Within PBE, Sn3GeO8 [Cmmm] (-3% uniaxial strain along [001], other dimensions held) is found to have a hole mass (harmonic mean over directions) of 1.485 m_e, an energy relative to the unstrained cell of 14.86 meV/atom and a uniaxial stress, positive in tension of -13.46 GPa.

HfSnTe₄ [#10] was studied in rSCAN (remark: doubtful: it includes the strain energy of another functional's geometry), where its formation energy equals -0.52 eV per atom.

Within PBEsol, ordered GaSb$_{0.25}$As$_{0.75}$ [P$\bar{4}$3m, cubic] is found to have a volume of 24.1 Å³ per atom.

CsRbPb2Br6 [P4/mmm] was studied in vdW-DF-cx, where its mean electron effective mass equals 0.22 electron masses.

ordered Ga$_{0.75}$Al$_{0.25}$As [P3m1, trigonal] (uniaxial [0001] strain of +0.75%) was studied in MACE-MPA-0+D3(BJ) (machine-learned potential), where its energy relative to the unstrained cell equals 0.569 meV/atom and its uniaxial stress, positive in tension equals 1.048 GPa.

Within r2SCAN, Ruddlesden-Popper distrontium stannate [I4/mmm, tetragonal] (biaxial ε$_{∥}$ = -0.8%, (110) plane) is found to have a mean electron effective mass of 0.37 electron masses.

Nb$_{3}$V$_{3}$Fe$_{2}$ [R3m, rhombohedral] was studied in PET-OMat-S (machine-learned potential) (remark: without LO-TO splitting), where its highest zone-center phonon frequency equals 280 cm⁻¹.

KSrZrNbO$_{6}$ [F$\bar{4}$3m, cubic] was studied in r2SCAN (remark: doubtful), where its hole mass (harmonic mean over directions) equals 1.409 m_e.

Bi2FeAlO6 [R3] (-0.5% uniaxial strain along [0001]) was studied in MACE-MPA-0 (machine-learned potential) (remark: not the ground state), where its energy relative to the unstrained cell equals 0.150 meV/atom and its uniaxial stress, positive in tension equals -0.784 GPa.

KScTi$_{2}$O$_{6}$ [Amm2, orthorhombic] was studied in SevenNet-0 (machine-learned potential) (remark: without LO-TO splitting), where its highest zone-center phonon frequency equals 744 cm⁻¹.

Within LDA, molybdenum monophosphide [P6$_{3}$/mmc, hexagonal] (initial structure: P63/mmc) (remark: doubtful: it includes the strain energy of another functional's geometry) is found to have a formation energy of -0.76 eV per atom.

cubic lanthanum aluminium oxide [Pm$\bar{3}$m, cubic] (biaxial ε$_{∥}$ = +2.4%, (111) plane) was studied in PBEsol, where its calculated band gap equals 3.27 eV. Measurements on unstrained LaAlO3 (amorphous) find a band gap of 5.6 eV.

HfZrTi$_{4}$N$_{6}$ [C2/m, monoclinic] (uniaxial [001] strain of +1.6%) was studied in PBEsol, where its volume equals 10.2 Å³ per atom.

Within r2SCAN, BaAl$_{2}$HfO$_{6}$ [P4/mmm, tetragonal] is found to have a mean electron effective mass of 0.58 electron masses.

Within r2SCAN, Bi2RuCoO6 [C2/m] (at 3 GPa) is found to have a volume of 12.2 Å³ per atom.

Within RPBE, a free-standing 2D crystal of TiMo$_{2}$S$_{6}$ (in the unit cell of TiSn$_{2}$S$_{6}$) is found to have a work function of 5.88 eV.

Cr$_{2}$Si$_{2}$O$_{7}$ [C2/m, monoclinic] was studied in PBE+U, where its net magnetic moment equals 0.00 μB per atom.

B2 AuZn [Pm$\bar{3}$m, cubic] was studied in r2SCAN, where its volume equals 15.7 Å³ per atom. When AuZn (Pm-3m) is measured, the volume is 15.58 Å³/atom (diffraction).

Within PBE+U, Eu$_{2}$Rh$_{3}$Zn$_{2}$Al$_{7}$ [Cmcm, orthorhombic] is found to have a net magnetic moment of 1.02 μB per atom.

Within rVV10, CoPbH$_{3}$ [Cmcm, orthorhombic] (at 3 GPa) is found to have a longest distance from Co to its first shell of neighbours of 1.641 Å and a change in volume of -6.755 %.

zinc germanium dinitride [P3m1, trigonal] (biaxial ε$_{∥}$ = +0.75%, (0001) plane) was studied in PET-OMat-S+D3(BJ) (machine-learned potential), where its energy relative to the unstrained cell equals 1.408 meV/atom and its mean in-plane stress, positive in tension equals 2.521 GPa.

Within PBEsol, MoReS$_{4}$ [P$\bar{6}$m2, hexagonal] (remark: doubtful: it includes the strain energy of another functional's geometry) is found to have a formation energy of -0.72 eV per atom.

A sheet of CrNbS4 was studied in LDA, where its net magnetic moment equals 0.06 μB per atom.

manganous iodide [P$\bar{3}$m1, trigonal] (at 8 GPa) was studied in HSE06 (remark: not the ground state), where its largest spin moment on one atom equals 4.460 μB. Experimentally, MnI2 (trigonal, P-3m1) at ambient pressure has an ordered moment of 4.6 μB (for Mn, 1.3 K).